At the r²SCAN level, the neutral point defect V_{Mo} in titanium molybdenum silicide (Ti2MoSi6) (space group C222) (36 atoms/cell) shows an electronic density of states near the Fermi level (within about 0.4 eV) of 0.332 states/eV per atom.

According to PBE, the point defect S_{Cl} (next to 3 Ca and 3 Sr) in BaSrCa2N2Cl2 (space group R3m) (substitution level 1/8) has a total spin magnetic moment of the cell of 1 μB and a maximum spin magnetic moment on a single atom of 0.285 μB.

At the PBE level, the (100) facet of Pt2GeSi (space group Pmn2_1) (d_slab = 7.3 Å) shows a work function Φ of 4.76 eV.

At the HSE06@PBE level, the (010) facet of GeSi2N4 (space group P2_1/m) (d_slab = 4.5 Å) shows a calculated band-gap energy of 1.76 eV.

According to PBE, the (010) facet of intermetallic In3Sn (space group Cm) (d_slab = 8.3 Å) has a work function Φ of 4.07 eV.

According to PET-MAD-S 1.6 (machine-learned potential), hafnium zirconium niobium nitride (HfZr4Nb2N7) (space group C2/m) has a bulk modulus B of 223 GPa.

According to PBEsol, the point defect Ti_{V} in VOF (space group R-3m) (substitution level 1/8) has a substitutional energy of -1.56 eV.

At the PBEsol+D3 level, the (0001) facet of β-Ge3N4 (space group P6_3/m) (d_slab = 7.7 Å) shows an electron affinity χ of 5.12 eV.

According to PBE, gallium antimonide (GaSb) has an a of 6.216 Å. Measurements on it find a = 6.096 Å (zincblende, 300 K).

According to revTPSS, SnGeO4 (space group I-4m2) has a calculated widest gap in the density of states around EF of 1.544 eV and a calculated energy gap between occupied and unoccupied states of 1.544 eV.

According to PET-MAD-S 1.6+D3(BJ) (machine-learned potential), In4AlGaAs4Sb2 (space group C2) has a Voigt–Reuss–Hill shear modulus of 26.14 GPa, a Hill Young's modulus EH of 67.72 GPa, a maximum zone-centre phonon frequency ω_max of the modelled cell of 318.3 cm-1 and a formation energy referenced to the Imm2 phases of In2AlAs2Sb and In2GaAs2Sb of 0.968 meV atom⁻¹.

At the PBE+U level, vanadium niobium oxide (VNbO4) (space group Cmmm) shows an electronic density of states near the Fermi level (within about 0.4 eV) of 0.312 states/eV per atom, a near-EF spin polarization of 75.04 % and a maximum spin magnetic moment on a single atom of 1.690 μB.

At the r²SCAN level, the neutral point defect V_{Cl} in B1 AgCl (32 atoms/cell) shows a calculated widest gap in the density of states around EF of 1.821 eV and a calculated energy gap between occupied and unoccupied states of 0.000 eV. As measured, undoped AgCl (rock-salt, Fm-3m) has a band gap of 3.2 eV (300 K, indirect).

According to PBEsol, TiV3Co2Pd2Si4 (space group Pm) has a ρ of 6.939 g/cm3, an average nearest-neighbor distance ⟨dNN⟩ of 2.346 Å, an a of 6.056 Å, a b of 3.619 Å, a c-axis lattice parameter of 7.030 Å and a lattice parameter β (conventional cell) of 90.25 degrees.

According to revPBE, the (001) facet of Ag (d_slab = 4.1 Å) has a work function Φ of 4.24 eV. When the (001) surface of Ag (Fm-3m) is measured, the work function is 4.64 eV (fcc, single crystal, (001) face).

According to PBE, the (110) facet of cobalt nickel boride (Co3NiB2) (space group Fmm2) (d_slab = 7.2 Å) has a net spin moment of 0.53 μ_B/atom.

According to PBE+D3(BJ), a 2D sheet of Hf3ZrS4Se4 (space group P3m1) (thickness 1 layer) has an electron affinity χ of 5.04 eV.

At the PBE level, the (100) facet of indium gallium phosphide (In2GaP3) (space group I-4m2) (d_slab = 6.1 Å) shows an electron affinity χ of 4.64 eV.

At the HSEsol level, the point defect Ga_{Si} in MgHfSi2O7 (space group C2) (substitution level 1/6) shows a calculated widest gap in the density of states around EF of 5.764 eV, a calculated energy gap between occupied and unoccupied states of 0.093 eV, a total spin magnetic moment of the cell of 1 μB and a maximum spin magnetic moment on a single atom of 0.291 μB.

At the PBEsol level, the (001) facet of lithium rhodium hydride (Li4RhH4) (space group I4/m) (d_slab = 4.1 Å) shows a distance between the top and bottom atomic planes of the slab of 2.026 Å and a closest atom–atom distance of 1.703 Å.

According to revPBE+D3, BiSbSTe2 (space group R3m) has a heat of formation of -0.22 eV/atom.

At the LAK level, Zn substituting for Tl in TlIn (space group R-3m) (1 in 16) (remark: doubtful) shows an electronic density of states near the Fermi level (within about 0.4 eV) of 0.642 states/eV per atom.

At the optB88-vdW level, the neutral point defect V_{C} (site 1 of 3) in tungsten molybdenum carbide (WMo4C5) (space group Amm2) (30 atoms/cell) shows an electronic density of states near the Fermi level (within about 0.4 eV) of 0.288 states/eV per atom.

At the PBEsol+D3(BJ) level, a sheet of BiBr3 (space group C2/m) (1 layer) shows an ionization potential (IP) of 7.16 eV.

At the PBEsol level, the (11-20) facet of 2H-SiC (space group P6_3mc) (H-terminated 4.6 Å slab) (remark: doubtful: it includes the strain energy of another functional's geometry) shows a surface energy γ relative to the bulk crystal and gas-phase H2 of -0.004 J/m².

At the PBE level, GeSi5N8 (space group Pm) shows an a of 7.722 Å, a b of 2.957 Å and a c-axis lattice parameter of 7.746 Å.

At the PET-MAD-S 1.6 (machine-learned potential) level, intermetallic Th2Ga (space group I4/mcm) shows an average volume per atom of 27.3 Å3/atom. When it is measured, the volume is 27.75 Å³/atom (diffraction).

At the PBEsol level, the point defect P_{O} (site 4 of 4) in potassium lanthanum titanium oxide (KLaTi2O6) (space group Pmm2) (substitution level 1/24) shows a substitutional energy of 8.03 eV.

At the SevenNet-0 (machine-learned potential) level, the (100) facet of iridium palladium silicide (IrPdSi2) (space group Pmn2_1) (d_slab = 5.3 Å) shows a surface energy γ of 1.00 J/m².

According to PET-OMAD-S+D3(BJ) (machine-learned potential), In2TeSe (space group R3m) has a Voigt–Reuss–Hill shear modulus of 15.60 GPa, a Hill Young's modulus EH of 40.47 GPa, a single-crystal elastic constant C11 of 60.96 GPa, a single-crystal elastic constant C12 of 22.48 GPa, a single-crystal elastic constant C13 of 18.14 GPa and a single-crystal elastic constant C33 of 59.44 GPa.

According to TPSS, a neutral C interstitial in Ge7C (space group P3m1) (32-atom cell) has an electronic density of states near the Fermi level (within about 0.4 eV) of 0.157 states/eV per atom.

According to PBE, intermetallic CoCuAl2 (space group Pmc2_1) has a calculated band-gap energy of 0.00 eV.